| crystal | space group | system | theory | calculated minimum vertical band gap [eV] | expt. |
|---|---|---|---|---|---|
| Ge1 O6 Se2 | P2₁/c | +0.5% biaxial strain in the (100) plane | PBEsol0 | 6.524 | unstrained Ge1 O6 Se2 (P21/c): band gap 5.27 eV (powder, optical diffuse reflectance) |
| C2 Ca1 N2 Se2 | C2/c | +3.6% uniaxial strain along [010] | HSE | 4.157 | - |